DFT results

tetragonal Co₄Pd₄Si₃Ge in I4mm, tetragonal by PET-OMat-S (machine-learned potential) => volume per atom 13 Å3/atom
rhombohedral Pb₆MoW₃O₁₈ (lead molybdenum tungsten oxide) in R3, rhombohedral by MACE-MPA-0 (machine-learned potential) => volume per atom 18 Å3/atom
tetragonal Lu₄FeMg₃ intermetallic in P4/mmm, tetragonal by HSE => volume per atom 24 Å3/atom
orthorhombic Fr₄CuBr₃ (francium copper bromide) in Cmmm, orthorhombic by r²SCAN => volume per atom 52 Å3/atom
rhombohedral Eu₃SnZnTe₅ (europium tin zinc telluride) in R3m, rhombohedral, (0001) in-plane biaxial strain of +3% by MACE-MPA-0 (machine-learned potential) => volume per atom 34 Å3/atom
tetragonal YNi₂Ge₂ (yttrium nickel germanide) in I4/mmm, tetragonal by vdW-DF-cx => volume per atom 16 Å3/atom
trigonal CsGeSbI₆ in P312, trigonal by GGA-PBEsol => volume per atom 48 Å3/atom
CoNiAgCu in Pmm2, +1% uniaxial strain along [001] by GGA-PBEsol => volume per atom 12 Å3/atom
Na2Ta2Se3S in P3m1, -1% biaxial strain in the (0001) plane by r²SCAN => volume per atom 19 Å3/atom
orthorhombic BaNi₃O₄ (barium nickel oxide) in Cmmm, orthorhombic by GGA-PBEsol (remark: not the ground state) => volume per atom 14 Å3/atom
VFe5S8 in Pm by CHGNet 0.3.0 (machine-learned potential) => volume per atom 16 Å3/atom
rhombohedral WLiNa₂O₃Br₃ in R3, rhombohedral by r²SCAN => volume per atom 19 Å3/atom
monoclinic AuAg intermetallic in P2₁/m, monoclinic by PET-MAD-S 1.6 (machine-learned potential) => volume per atom 18 Å3/atom
rhombohedral Sc₄AgNi₂Mg intermetallic in R3̄m, rhombohedral by PET-OMat-S (machine-learned potential) => volume per atom 18 Å3/atom
Mg3La3Pt2Pd in P-62m, -0.5% biaxial strain in the (0001) plane by r²SCAN => volume per atom 24 Å3/atom
monoclinic C₁₀H₁₆N₄O₄ in P2₁/c, monoclinic, under an applied pressure of 2 GPa by r2SCAN+D3(BJ) => volume per atom 8 Å3/atom; vs lab value: C10H16N4O4 (P21/c) at ambient pressure: volume = 8.65 Å³/atom (100 K, diffraction)